First-principles data

[GW (G0W0 from PBE)] GaAlAs2 (P3m1): calculated electronic band gap = 1.49 eV
[r²SCAN+D3(BJ)] sphalerite-type cadmium(II) telluride, +2.4% uniaxial strain along [110]: strain energy = 2.341 meV/atom, stress along the uniaxial loading direction (positive for tension) = 0.911 GPa
[r2SCAN meta-GGA] cubic Li3Au (Fm-3m, cubic) (remark: doubtful: the differences between the cells may be largely numerical noise or rounding): mean ρ0 × λ over crystal directions = 12.53 10⁻¹⁶ Ω m²
[GFN1-xTB (tight binding)] cubic boron monoarsenide (F-43m, cubic), -1.5% biaxial strain in the (001) plane: hole conductivity effective mass (directional harmonic mean) = 0.201 m_0, strain energy = 6.176 meV/atom, ⟨σ∥⟩ (tension positive) = -5.148 GPa
[HSE06@PBE] rocksalt lithium fluoride, +3% uniaxial strain along [001], other dimensions held: calculated smallest valence-to-conduction band gap at the same k-point = 11.10 eV [expt.: unstrained LiF (Fm-3m): band gap 14.0 eV]
[DFT (PBEsol)] AlB2-type tantalum diboride, -1% biaxial strain in the (11-20) plane: cell length a = 3.069 Å, c-axis length = 3.248 Å, density = 12.60 g/cm3, average nearest-neighbor distance = 1.975 Å, distance from tantalum to the closest atom in its first coordination shell = 2.399 Å, longest Ta bond length in the first coordination shell = 2.414 Å [expt.: unstrained TaB2 (AlB2 type, P6/mmm): a = 3.078, c = 3.265 Å; unstrained TaB2 (P6/mmm): density 12.6 g/cm³ (298 K)]
[DFT (PBEsol)] trigonal WSiN2 (P3m1, trigonal): cell volume per atom = 10.3 Å³ per atom
[DFT (PBEsol)] NaCl-type scandium monoantimonide: electrical resistivity at 300 K = 15.1 μΩ cm
[DFT (PBEsol)] rocksalt calcium sulphide (Fm-3m, cubic), -1.6% biaxial strain in the (111) plane: calculated electronic band gap = 2.05 eV [expt.: unstrained CaS (Fm-3m): band gap 4.4 eV (indirect)]
[HSE06@PBE] cubic Rb4Cl3F (Pm-3m, cubic): calculated electronic band gap = 6.47 eV
[DFT (PBE)] B3 magnesium selenide: formation energy per atom = -1.25 eV per atom [expt.: MgSe (rocksalt, Fm-3m): formation enthalpy -272.3 kJ/mol, or -1.411 eV/atom (298 K)]
[SevenNet-0 (machine-learned potential)] B2 ZrRu: longitudinal acoustic velocity (polycrystalline average) = 4.941 km s⁻¹, speed of sound (shear waves, polycrystal) = 1.728 km s⁻¹, elastic-constant Debye temperature TD = 224.4 K
[DFT (PBEsol)] hexagonal Mo2AsP (P-6m2, hexagonal): formation energy per atom = -0.53 eV per atom
[PET-OMAD-S (machine-learned potential)] PbSnTe2 (R-3m) (remark: without LO-TO splitting): highest-frequency Γ mode without LO–TO splitting = 109 cm⁻¹ [expt.: Pb0.5Sn0.5Te (alloy, cubic rocksalt, Fm-3m): highest zone-centre phonon 41.13 cm⁻¹ (300 K, inelastic neutron scattering)]
[MS2] B1 strontium monoselenide, +0.75% uniaxial strain along [001]: cell volume per atom = 30.9 Å³ per atom [expt.: unstrained SrSe (Fm-3m): volume 30.23 Å³/atom (diffraction)]
[rigid-ion Morse (force field)] orthorhombic SnSi3O8 (Immm, orthorhombic) (remark: doubtful: the cell and its end members may not have kept one structure): mixing energy relative to SnO2 and SiO2 in the P42/mnm structure = 88.09 meV/atom
[DFT (PBEsol)] trigonal CdBeSSe (P3m1, trigonal): static dielectric constant κ = 8.9
[PET-OMat-S (machine-learned potential)] trigonal Sc2AlN3 (P-3m1, trigonal), +2% biaxial strain in the (10-10) plane: strain energy = 10.97 meV/atom, ⟨σ∥⟩ (tension positive) = 8.021 GPa
[DFT (PBEsol)] tetragonal InBN2 (P-4m2, tetragonal), -1% biaxial strain in the (001) plane (remark: without LO-TO splitting): highest-frequency Γ mode without LO–TO splitting = 893 cm⁻¹
[SevenNet-l3i5 (machine-learned potential)] tetragonal WGeV (I4mm, tetragonal): polycrystalline shear modulus in the Voigt-Reuss-Hill approximation = 43.25 GPa, E_Hill = 119.7 GPa, C11 = 258.0 GPa, C12 = 205.0 GPa, C13 = 148.7 GPa, C33 = 159.2 GPa
[PET-OMAD-S (machine-learned potential)] trigonal Ga2AlAs3 (P3m1, trigonal): bulk modulus K = 65 GPa
[PET-OMAD-S (machine-learned potential)] cubic HfAu2Zn (Fm-3m, cubic) (remark: without LO-TO splitting): highest-frequency Γ mode without LO–TO splitting = 130 cm⁻¹
[PET-OMAD-S (machine-learned potential)] cubic Na4I3Br (Pm-3m, cubic): cell volume per atom = 31.3 Å³ per atom
[SCAN] zincblende zinc(II) selenide: hole conductivity effective mass (directional harmonic mean) = 0.271 m_0 [expt.: hole mass 0.6 m_e (zincblende, 300 K)]